{"formula": "VNiPt₂", "sg": "I4/mmm", "xc": "DFT (r2SCAN)", "enthalpy of formation [eV atom⁻¹]": -0.50}
{"formula": "CaYCrTcO6", "sg": "P21", "xc": "r2SCAN+U", "enthalpy of formation [eV atom⁻¹]": -2.86}
{"formula": "Bi4Ta6Nb12O13", "sg": "P4/mmm", "xc": "DFT (PBEsol)", "enthalpy of formation [eV atom⁻¹]": -1.51}
{"formula": "TiMo₇", "sg": "P4/mmm", "xc": "DFT (r2SCAN)", "enthalpy of formation [eV atom⁻¹]": -0.09}
{"formula": "BaThV₂O₆", "sg": "P2₁/m", "xc": "r2SCAN+U", "enthalpy of formation [eV atom⁻¹]": -3.17}
{"formula": "Pd2CuSn", "sg": "P4/mmm", "xc": "DFT (r2SCAN)", "enthalpy of formation [eV atom⁻¹]": -0.35}
{"formula": "foordite tin niobate", "xc": "r2SCAN+rVV10", "enthalpy of formation [eV atom⁻¹]": -2.65}
{"formula": "HfMoTe₂Se₂", "sg": "P3̄m1", "xc": "rev-vdW-DF2", "enthalpy of formation [eV atom⁻¹]": -0.78}
{"formula": "Ag₂SeS", "sg": "P4̄m2", "xc": "r2SCAN+rVV10", "enthalpy of formation [eV atom⁻¹]": 0.13}
{"formula": "Sc₃AsSe₃", "sg": "I4₁32", "xc": "r2SCAN+rVV10", "enthalpy of formation [eV atom⁻¹]": -1.86}
{"formula": "TiOS", "sg": "I4/m", "xc": "r2SCAN+rVV10", "enthalpy of formation [eV atom⁻¹]": -2.38}
{"formula": "SrThN₂", "sg": "R3̄m", "xc": "r2SCANh", "enthalpy of formation [eV atom⁻¹]": -1.54}
{"formula": "nickel aluminate", "sg": "Imma", "xc": "r2SCAN+U+rVV10", "enthalpy of formation [eV atom⁻¹]": -2.77, "experiment": "NiAl2O4 (Fd-3m): formation enthalpy -1915.9 kJ/mol (298 K)"}
{"formula": "Ni₃ZnAl₂", "sg": "P3̄m1", "xc": "DFT (r2SCAN)", "enthalpy of formation [eV atom⁻¹]": -0.53}
{"formula": "NiGeO₃", "sg": "C2/m", "xc": "r2SCAN+U", "enthalpy of formation [eV atom⁻¹]": -1.65}
{"formula": "WC", "sg": "Fm-3m", "xc": "DFT (r2SCAN)", "enthalpy of formation [eV atom⁻¹]": 0.32, "experiment": "WC (P-6m2): formation enthalpy -40.1 kJ/mol, or -0.208 eV per atom (at 298 K, by combustion calorimetry)"}
{"formula": "Ca2InGa2GeSi2O12F", "sg": "P21/m", "xc": "DFT (r2SCAN)", "enthalpy of formation [eV atom⁻¹]": -2.66}
{"formula": "BSO4F", "sg": "R3", "xc": "DFT (r2SCAN)", "enthalpy of formation [eV atom⁻¹]": -1.87}
{"formula": "thallium(III) chloride", "sg": "Fddd", "xc": "DFT (r2SCAN)", "enthalpy of formation [eV atom⁻¹]": -0.88, "experiment": "TlCl3 (monoclinic, C2/m): formation enthalpy -315.1 kJ/mol (298 K)"}
{"formula": "Na₂InAlSn₄", "sg": "P2₁", "xc": "r2SCANh", "enthalpy of formation [eV atom⁻¹]": -0.19}
{"formula": "In₄S₅", "sg": "I4/m", "xc": "r2SCAN+rVV10", "enthalpy of formation [eV atom⁻¹]": -0.67}
{"formula": "TiTaB₂", "sg": "Pmmm", "xc": "DFT (r2SCAN)", "enthalpy of formation [eV atom⁻¹]": -0.85}
{"formula": "K₆Ni₃Si₄₆", "sg": "Pm3̄", "case": "spin-unpolarized", "xc": "hybrid DFT (HSE06)", "enthalpy of formation [eV atom⁻¹]": 0.00}
{"formula": "tetragonal CsAuCl₃ perovskite", "xc": "r2SCAN+rVV10", "enthalpy of formation [eV atom⁻¹]": -1.32}
{"formula": "Li2In4AlAs3Se4", "sg": "Cmc21", "xc": "r2SCAN+rVV10", "enthalpy of formation [eV atom⁻¹]": -0.78}
{"formula": "Cu₂GeO₃", "sg": "P1̄", "xc": "DFT (r2SCAN)", "enthalpy of formation [eV atom⁻¹]": -1.04}
{"formula": "MoO(OH)", "sg": "I4/m", "xc": "r2SCAN+U", "enthalpy of formation [eV atom⁻¹]": -1.54}
{"formula": "NiBe₇", "sg": "Fm3̄m", "xc": "DFT (r2SCAN)", "enthalpy of formation [eV atom⁻¹]": -0.10}
{"formula": "Cs3CdGaO4", "sg": "P212121", "xc": "hybrid DFT (HSE06)", "enthalpy of formation [eV atom⁻¹]": -1.45}
{"formula": "tricobalt phosphide", "sg": "P4/nmm", "xc": "DFT (r2SCAN)", "enthalpy of formation [eV atom⁻¹]": -0.31}
{"formula": "LuZr₂NbO₈", "sg": "C2", "xc": "DFT (r2SCAN)", "enthalpy of formation [eV atom⁻¹]": -3.56}
{"formula": "IrBO3", "sg": "P6322", "xc": "hybrid DFT (HSE06)", "enthalpy of formation [eV atom⁻¹]": -1.47}